First-principles data

[GGA-PBEsol] Pd3PtGe2Ga2 in Pm, constrained to the Pd3PtGe2Si2 lattice: mean nearest-neighbour distance = 2.480 Å, average distance from the Ga site to its 8 nearest neighbors = 2.626 Å
[r²SCAN+rVV10] Pt2Mo2SeTe7 in Pm: heat of formation = -0.29 eV atom⁻¹
[GGA-PBE] bcc Ta: volume per atom = 18.3 Å³/atom [measured: volume = 18.01 Å³/atom (diffraction)]
[GGA-PBEsol] BaTe3 in P-421m, +1.2% [100] uniaxial strain: volume per atom = 33.5 Å³/atom